r2SCAN predicts that cubic SrTaO₃ (+4.5% biaxial strain in the (110) plane) has an electronic density of states near the Fermi level (within about 0.2 eV) of 0.246 states/eV per atom, a strain energy of 46.07 meV atom⁻¹ and a mean in-plane stress (negative in compression) of 12.16 GPa.

PBEsol predicts that Rb₃MnO₄ [I4̄2m] (at 2 GPa) has a largest on-site spin moment of 1.387 Bohr magnetons.

HSE06 gives KCaHgSb [P4̄3m] a calculated Eg (direct) of 1.431 eV and a hole eff. mass (directional harmonic avg.) of 0.382 m_e.

PBEsol predicts that Dy₃Ag₃Si₂Ge [P6̄2m] has a magnetic moment of 1.61 Bohr magnetons per atom.

r2SCANh predicts that MgCd₂Hg₂Te₅ [I4̄m2] (+1% uniaxial strain along [001]) has a calculated VBM–CBM gap of 1.05 eV.

r2SCAN predicts that AgGa₂PSe₂ [I4̄m2] has a formation enthalpy of -0.51 eV per atom.

r2SCAN gives BaScB₂O₆ [R3̄] (-2% uniaxial strain along [1-100]) a calculated VBM–CBM gap of 0.00 eV.

PET-MAD-S 1.6 (machine-learned potential) predicts that PbCd₄S₅ [Imm2] (remark: without LO-TO splitting) has an ω_max(Γ) of 291 cm⁻¹.

r2SCAN gives a nanosheet of CuCl₂ (+2.4% uniaxial strain in its plane, at right angles to a shortest lattice vector) a unit-cell parameter a of 3.297 angstrom, a b of 7.059 angstrom, a ⟨dNN⟩ of 2.276 angstrom, an out-of-plane distance between the outermost atoms of 2.704 angstrom, a distance from chlorine to the closest atom in its first coordination shell of 2.276 angstrom and a maximum distance from Cl to its first-shell neighbors of 2.276 angstrom.

When C9H11ClN2O (P-1) is measured, a = 7.275, b = 8.882, c = 9.323 Å (single crystal, 293 K, single-crystal X-ray diffraction, on the paper's own axes). HSE06+D3 predicts that C₉H₁₁ClN₂O [P1̄] has a unit-cell parameter a of 7.196 angstrom, a b of 8.846 angstrom, a unit-cell edge length c of 8.901 angstrom, a crystal density of 1.374 g/cm^3, a ⟨dNN⟩ of 1.128 angstrom and a distance from oxygen to the closest atom in its first coordination shell of 0.978 angstrom.

r2SCAN predicts that ErCoC [P42/mmc] (+1.6% uniaxial strain along [100], other dimensions held) (remark: doubtful: the cells may be in different spin or electronic states, so their differences needn't come from the stated change) has an electronic density of states near the Fermi level (within about 0.2 eV) of 0.584 states/eV per atom, a DOS spin polarization near EF of -40.77 %, a largest on-site spin moment of 2.919 Bohr magnetons, a strain energy of 15.83 meV atom⁻¹ and a uniaxial stress (+ tensile, − compressive) of 4.929 GPa.

r2SCAN+rVV10 gives Zr₂Pt₂Te₃Se₅ [Pm] (+1.6% uniaxial strain along [010], other dimensions held) a calculated VBM–CBM gap of 0.00 eV.

PBEsol predicts that Ru₅Mn₃ [I4/mmm] (remark: not the ground state) has a volume of 12.5 Å³/atom.

r2SCAN+rVV10 predicts that W₄ReMo₃Sn₄ [Amm2] has an electronic density of states near the Fermi level (within about 0.4 eV) of 0.392 states/eV per atom.

MACE-MPA-0 (machine-learned potential) gives Ta₃NbRu₃Co [Amm2] a lowest zone-centre optic mode frequency (negative when imaginary) of 50.11 cm⁻¹.

r2SCAN gives rhombohedral KNbO₃ [R3m] (-4.5% biaxial strain in the (11-20) plane, other dimensions held) (remark: doubtful) a hole eff. mass (directional harmonic avg.) of 1.438 m_e.

PBEsol predicts that Mn₂Co₂Al₇ [C2/m] (+1% biaxial strain in the (001) plane) has a strain energy of 2.282 meV atom⁻¹ and a mean in-plane stress (negative in compression) of 2.712 GPa.

vdW-DF-cx predicts that NaLi₂Rh₃S₆ [R3̄] (+0.8% uniaxial strain along [0001]) has a calculated Eg (direct) of 1.034 eV.

PBEsol gives InTaO₄ [Cmcm] (-2.4% biaxial strain in the (001) plane, other dimensions held) an effective mass of electrons of 0.56 m_e.

r2SCAN predicts that B₇As₃Sb₄ [R3] (-2.4% biaxial strain in the (0001) plane) has a volume of 15.5 Å³/atom.

LDA+SOC predicts that WTi₂Al₃ [Amm2] has an electronic density of states near the Fermi level (within about 0.2 eV) of 0.728 states/eV per atom.

TM predicts that BaCdPCl [R3m] (on the lattice of BaSrPCl) has a calculated VBM–CBM gap of 1.22 eV.

HSE06 predicts that K₂Ge₂F₄ICl [Pm] has a calculated VBM–CBM gap of 4.22 eV.

MACE-MPA-0 (machine-learned potential) gives SiTe₃ [P4/mmm] a volume of 29.5 Å³/atom.